DFT results

Sn3Cu3Ba6SbSe16 (R3c)
functional: HSE06
calculated minimum direct energy gap: 1.65 eV
ρ: 5.18 g/cm3
E_compound − E_competing phases: 5 meV per atom

HgRbCsGe (Ama2)
functional: HSE06
calculated minimum direct energy gap: 0.79 eV

YNbO8Se2 (Cmce)
functional: HSE06
calculated minimum direct energy gap: 3.86 eV

TiP2O7 (titanium pyrophosphate) (Pc)
functional: HSE06
calculated minimum direct energy gap: 5.38 eV

GeSi8As7 (P2/m)
functional: HSE06
calculated minimum direct energy gap: 1.91 eV

Mo4Nb2O17 (P-1)
functional: HSE06
calculated minimum direct energy gap: 2.87 eV
calculated SOC-corrected band gap: 2.86 eV

Cs3Rb5Se4H4I4 (R3m)
functional: HSE06
calculated minimum direct energy gap: 4.17 eV
calculated SOC-corrected band gap: 4.00 eV

AgAlGe2P4 (I-42m)
functional: HSE06
calculated minimum direct energy gap: 0.78 eV
ρ: 4.06 g/cm3
E_compound − E_competing phases: 54 meV per atom

Au3GdO6 (Pmmn)
functional: HSE06
calculated minimum direct energy gap: 2.85 eV
calculated SOC-corrected band gap: 2.69 eV
ρ: 9.68 g/cm3
E_compound − E_competing phases: 0 meV per atom

2H-copper indium oxide
functional: r²SCAN+U
calculated minimum direct energy gap: 1.65 eV

Sm2SrSe4 (I-42d)
functional: HSEsol
remark: 4f levels left out
calculated minimum direct energy gap: 2.44 eV
calculated SOC-corrected band gap: 2.26 eV

MgZrO3 (magnesium zirconate) (R3c)
functional: HSE06
calculated minimum direct energy gap: 6.46 eV

TaCuAg2Se4 (P-42m)
functional: HSE06
calculated minimum direct energy gap: 2.92 eV

ZnNdPO (R-3m)
functional: HSE06
remark: 4f levels left out
calculated minimum direct energy gap: 2.09 eV
calculated SOC-corrected band gap: 1.99 eV

SiI2 (P-3m1)
functional: r²SCAN+rVV10
calculated minimum direct energy gap: 1.77 eV

SnGa2ZnN4 (P-42m)
functional: HSE06
calculated minimum direct energy gap: 1.86 eV

GaVO4 (gallium vanadate) (Cmcm)
functional: HSE06
calculated minimum direct energy gap: 4.84 eV
calculated SOC-corrected band gap: 4.75 eV

h-magnesium oxide (P63/mmc)
functional: HSE06
calculated minimum direct energy gap: 5.05 eV
measured: MgO (rock salt, Fm-3m): band gap 7.83 eV

LiMnN2 (I-42d)
functional: HSE06
calculated minimum direct energy gap: 0.28 eV

In4CdHgSe8 (F-43m)
functional: r²SCAN+rVV10
calculated minimum direct energy gap: 0.48 eV

Be2ZnO3 (I-4m2)
functional: r²SCAN
calculated minimum direct energy gap: 3.80 eV

WAl5GaBa4O16 (I-4m2)
functional: HSE06
calculated minimum direct energy gap: 5.54 eV
calculated SOC-corrected band gap: 5.55 eV

CdCu2O4 (I41/amd)
functional: r²SCAN+U
calculated minimum direct energy gap: 1.36 eV

half-Heusler HfCoSb (F-43m)
functional: HSE06
calculated minimum direct energy gap: 2.49 eV

SnGe2N4 (R-3m)
functional: HSE06+D3
calculated minimum direct energy gap: 3.12 eV
ρ: 6.63 g/cm3
E_compound − E_competing phases: 74 meV per atom

PdBaC2 (P41)
functional: HSE06
calculated minimum direct energy gap: 2.10 eV

AlCa2SiAs (P63/mmc)
functional: HSE06
calculated minimum direct energy gap: 0.99 eV
ρ: 2.82 g/cm3
E_compound − E_competing phases: 67 meV per atom

BiPtIr2Hf2ScSb2 (Imm2)
functional: r²SCAN
calculated minimum direct energy gap: 0.70 eV

Si(CN2)2 (silicon dicarbodiimide) (Pn-3m)
functional: HSE06
calculated minimum direct energy gap: 5.57 eV

ZnCo2O4 (zinc cobaltite) (R3m)
functional: HSE06
calculated minimum direct energy gap: 1.58 eV
measured: ZnCo2O4 (Fd-3m): optical gap 2.26 eV (film, optical transmission)

NiK6C8 (I4/mmm)
functional: HSE06
calculated minimum direct energy gap: 3.38 eV

KLuMo2O8 (Pbcn)
functional: HSE06
calculated minimum direct energy gap: 4.98 eV